{"compound": "orthorhombic TbPtSn", "space_group": "Pnma", "method": "r2SCAN", "remark": "4f moments left out", "magnetic moment per atom [μB/atom]": 0.0}
{"compound": "Ge, doped with 10^20.4 cm⁻³ Ga, grown at 900 °C", "method": "Our DFT code (r2SCAN)", "remark": "in holes, at the solubility limit", "log10 doping limit (cm⁻³)": 20.94}
{"compound": "cubic Li3AgCl4", "space_group": "P-43m", "method": "a fit to the RPA's screening (on r2SCAN's bands)", "inverse screening radius [Å⁻¹]": 1.25}
{"compound": "Bi2ZnF8", "space_group": "C2/m", "method": "r2SCAN", "V/N [Å^3/atom]": 14}
{"compound": "beta-Y2Si2O7", "method": "r2SCAN", "density [g/cm³]": 4.01, "energy relative to competing phases [meV per atom]": -23, "E_coh [eV atom⁻¹]": 6.91, "experiment": "density 4.02 g/cm³ (β, theoretical (X-ray) density)"}
{"compound": "triclinic Sr3H2(BH4)2F2", "space_group": "P-1", "method": "r2SCANh", "theoretical lowest direct bandgap [eV]": 4.27, "density [g/cm³]": 2.97}
{"compound": "ZrMo3", "space_group": "Pm-3n", "system": "(100) surface", "method": "r2SCAN", "workfunction [eV]": 3.8}
{"compound": "InP:Cd (N_Cd = 1.2×10¹⁵ cm⁻³, ε = +0.4%)", "method": "VASP (r2SCAN)", "remark": "the next with an even envelope", "energy separation to the next level [meV]": 18.6}
{"compound": "hexagonal AcAl2", "space_group": "P6/mmm", "method": "r2SCAN", "density [g/cm³]": 5.54, "E_coh [eV atom⁻¹]": 4.04, "N(EF) [per eV per atom]": 0.532}
{"compound": "trigonal Th2N2Se", "space_group": "P-3m1", "method": "r2SCAN", "bulk modulus B0 [GPa]": 123}
{"compound": "tetragonal CsPtSn4", "space_group": "I4/mcm", "method": "PBE", "magnetic moment per atom [μB/atom]": 0.0}
{"compound": "rhombohedral BaMg2(SO4)3", "space_group": "R-3c", "system": "(11-20) facet", "method": "r2SCAN", "surface energy [J/m²]": 0.6}
{"compound": "trigonal SrBi2O6", "space_group": "P-31m", "method": "r2SCAN", "V/N [Å^3/atom]": 16, "experiment": "volume 15.77 Å³/atom (diffraction)"}
{"compound": "trigonal HgZnSeS", "space_group": "P3m1", "method": "DD-RSH-CAM with spin-orbit coupling", "theoretical E_gap [eV]": 1.6}
{"compound": "tetragonal TiP2", "space_group": "I4/mcm", "system": "(1 1 0) facet", "method": "PET-MAD", "H2O dissociation TS energy from a machine-learning potential on structures it optimized [eV]": -0.07, "MLIP molecular adsorption energy of H2O (MLIP-relaxed structures) [eV]": -0.54, "MLIP energy of adjacent coadsorbed H2O fragments (MLIP-relaxed structures) [eV]": -0.74}
{"compound": "orthorhombic Y2Co2I", "space_group": "Cmmm", "method": "r2SCAN", "magnetic moment per atom [μB/atom]": 0.0}